According to r2SCAN, tin at the antimony position (site 4 of 4) in Al3PSb2 [Pm] (1 in 16) has a calculated maximum gap around the Fermi energy of 0.798 eV and a calculated energy gap between occupied and unoccupied states of 0.000 eV.
As measured, undoped HfS3 (ZrSe3 type, P21/m) has an optical gap of 2.8 eV (optical absorption). According to HSE06, Na substituting for Hf in HfS3 [P21/m] (1 in 8) has a calculated maximum gap around the Fermi energy of 0.764 eV, a calculated energy gap between occupied and unoccupied states of 0.595 eV, a net spin magnetic moment per cell of 1 μ_B and a max. atomic spin moment ms of 0.205 μ_B.
At the BEEF-vdW level, a neutral selenium vacancy (site 1 of 6) in In7GaTe2Se6 [Pm] (32-atom cell) shows a calculated maximum gap around the Fermi energy of 0.206 eV and a calculated energy gap between occupied and unoccupied states of 0.206 eV.
When MgMoO4 (C2/m) is measured, the optical gap is 4.97 eV (the energy at which the edge's Urbach tails converge, from 100 to 500 K, by optical absorption, on a single crystal). At the HSE06 level, sodium at the molybdenum position in wolframite-type MgMoO4 [P2/c] (1 in 4) shows a calculated maximum gap around the Fermi energy of 2.640 eV, a calculated energy gap between occupied and unoccupied states of 2.640 eV, a net spin magnetic moment per cell of 5 μ_B and a max. atomic spin moment ms of 0.869 μ_B.
At the r2SCAN level, MgNiP2O7 [C2] shows a calculated maximum gap around the Fermi energy of 2.959 eV.
At the HSE06 level, Mg2Cd6S3Se5 [Cm] shows a calculated maximum gap around the Fermi energy of 1.952 eV and a calculated energy gap between occupied and unoccupied states of 1.952 eV.
According to HSE06, Bi6O3GeS5 [Cm] (close pair) has a calculated maximum gap around the Fermi energy of 0.398 eV and a calculated energy gap between occupied and unoccupied states of 0.398 eV.
In the lab, undoped As2S3 (amorphous) shows an optical gap of 2.34 eV (optical absorption). According to rVV10, zinc at the arsenic position (site 1 of 4) in anorpiment (As2S3) [P-1] (1 in 16) has a calculated maximum gap around the Fermi energy of 1.561 eV and a calculated energy gap between occupied and unoccupied states of 0.000 eV.